DFT results

HSE06 gives Ba2YCu5S6 (C2/m, No. 12) a calculated smallest direct band-gap energy Eg,dir of 2.07 eV and a calculated band-gap energy (incl. SOC) of 1.82 eV.
r2SCAN predicts that Y2Te4SO14 (P-1) has a 44 component of the elastic stiffness tensor in Voigt notation of 32.0 GPa, a 55 component of the elastic stiffness tensor in Voigt notation of 23.1 GPa, a 66 component of the elastic stiffness tensor in Voigt notation of 20.6 GPa, a 14 component of the elastic stiffness tensor in Voigt notation of 0.2 GPa, a 15 component of the elastic stiffness tensor in Voigt notation of 4.1 GPa and a 16 component of the elastic stiffness tensor in Voigt notation of 3.4 GPa.
r2SCAN predicts that La2Ni3RhSb4 (P-4m2) has an electric field gradient (EFG) Vzz at lanthanum nuclei of -1.10 ×10²¹ V/m², an EFG asymmetry parameter η at the La site of 0.98, a La quadrupolar coupling constant CQ (absolute value) of 5.50 MHz, a highest zero-field quadrupole resonance frequency of the La nuclei of 1.06 MHz, an electric field gradient (EFG) Vzz at rhodium nuclei of -2.14 ×10²¹ V/m² and an EFG asymmetry parameter η at the Rh site of 0.00.
r2SCAN predicts that Pr2SiO4Te (Pbcm) has a density-of-states mass of conduction electrons of 1.5 m0, a conduction band effective density of states Nc at 300 K of 4.5e+19 per cm³, an energy separation between the two lowest conduction bands of 0.01 eV, a mh* of 1.1 m0, a valence band DOS mass of 2.5 m0 and an effective DOS Nv (T = 300 K) of 9.8e+19 per cm³.
r2SCAN gives Sc2PtSi2 (P4/mbm, No. 127) a calculated band-gap energy (incl. SOC) of 0.00 eV.
r2SCAN+U+rVV10 gives CaMn3Br8 (R-3m, No. 166) a site-averaged Mn spin moment (incl. induced contributions) of 5 μ_B.
r2SCAN+rVV10 predicts that 3R-Lu2CCl2 has a mean Bader basin volume V_Bader of Lu of 13.1 Å^3, a mean Bader basin volume V_Bader of C of 18.4 Å^3 and a mean Bader basin volume V_Bader of Cl of 27.7 Å^3.
r2SCAN predicts that AuHfN (I4/mmm, No. 139) has an imaginary part of the dielectric constant due to interband transitions at 0.5 eV of 2.4, an imaginary part of the dielectric constant due to interband transitions at 0.75 eV of 1.2, an imaginary part of the dielectric constant due to interband transitions at 1 eV of 16, an imaginary part of the dielectric constant due to interband transitions at 1.25 eV of 22, an imaginary part of the dielectric constant due to interband transitions at 1.5 eV of 15 and an imaginary part of the dielectric constant due to interband transitions at 2 eV of 5.9.
r2SCAN+SOC gives NaCuZr2Se5 (Cmcm) a spin-splitting energy ΔE (VB) of 0.00 meV, a linear spin-splitting coefficient for holes of 0.00 eV Å, a spin splitting of the conduction band of 0.00 meV and a conduction-band spin-splitting constant α of 0.00 eV Å.
r2SCAN+U predicts that AcFeIrO6 (P312, No. 149) has an effective mass of electrons in the (001) plane of 0.75 m0.
As measured, GaTaO4 (P2/c) has a band gap of 4.61 eV (powder, diffuse reflectance). HSE06 predicts that GaTaO4 (Pnc2) has a calculated band-gap energy of 5.11 eV.
r2SCAN+rVV10 gives ordered K1.5Li0.5PaSe3 (C2/m, No. 12) an E_f of -1.63 eV atom⁻¹.
r2SCAN gives Sr3Pd2Al9 (Immm, No. 71) a CIELAB lightness L* of 80, an a* of 1, a colour coordinate b* of 1 and a colour coordinate C* (CIELAB) of 2.
r2SCAN predicts that HfZr2Sb3 (Cmcm, No. 63) has a Hf 5d contribution to N(EF) in states per eV per Hf atom of 1.11, a Zr 4d contribution to N(EF) in states per eV per Zr atom of 1.00, a Sb 5s contribution to N(EF) in states per eV per Sb atom of 0.010 and a Sb 5p contribution to N(EF) in states per eV per Sb atom of 0.16.
r2SCAN predicts that SrPd2F11 (I4/mcm, No. 140) has a spontaneous magnetization of 0.055 T and a spin polarization at EF of -96 %.
r2SCAN predicts that Sc2Mn3Rh (P63/mmc) has a calculated band-gap energy of 0.00 eV.